compound & symmetry & case & functional & remark & result & expt. \\
\hline
Ba2ScInO5 & Ima2 & - & r²SCAN & - & calculated smallest direct band-gap energy E_g,dir 2.21 eV & - \\
20 nm P-doped Si (5×10²⁰ cm⁻³) on In-doped Si (1×10¹⁸ cm⁻³) after annealing at 1250 °C for 0.0035 s & - & - & our DFT code (PBEsol) & - & drive-in length 7.92 nm; resistance per square 217 Ω/sq; profile slope at x_j 0.960 nm/decade; electrically active surface concentration 38.5 10¹⁹ cm⁻³ & - \\
GaAs grown in a hydrogen ambient (10^−1 bar, 1000 °C, anion share 0.75) with Be at a doping level of 10^20.7 cm⁻³ and given a post-growth anneal at 550 °C & - & - & VASP (PBEsol with hybrid band edges) & - & common logarithm of the number of holes per cubic centimeter 20.38; acceptor transition level relative to the VBM 0.0202 eV; supersaturation expressed as a chemical potential difference 0.0511 eV & - \\
NpCu4Si2 & Cmmm & - & r²SCAN & - & largest atom-resolved magnetic moment 3.59 μB; magnetization 0.00 T; modulus of the electron spin polarization P(E_F) 0.0 %; energy of the lowest non-ferromagnetic order relative to the ferromagnetic state -23.5 meV per magnetic atom & - \\
CrVSe2Cl2 & Pmm2 & - & r²SCAN+rVV10 & - & ΔE_f -1.20 eV per atom & - \\
Dy3Y2Pd2Pb & I-42m & H interstitial (H_i) & r²SCAN & 4f moments left out & H–host binding energy for a single guest atom 1.24 eV; change in cell volume induced by one extra hydrogen atom -0.3 Å3; ΔM_tot of the cell on adding one H atom 0.00 μB & - \\
CrVO4-type AlPO4 & - & compare: structure & PBEsol & - & volume calculated with the PBEsol functional 9.72 A^3/atom; E_f (PBEsol) -2.644 eV per atom & AlPO4 (P3121): volume = 12.89 Å³/atom (diffraction); AlPO4 (berlinite, hexagonal, P3121): formation enthalpy = -1734 kJ/mol, or -2.995 eV/atom (298 K) \\
ScNiGa4 & Cmcm & - & r²SCAN & - & mean atomic volume 15.8 A^3/atom & - \\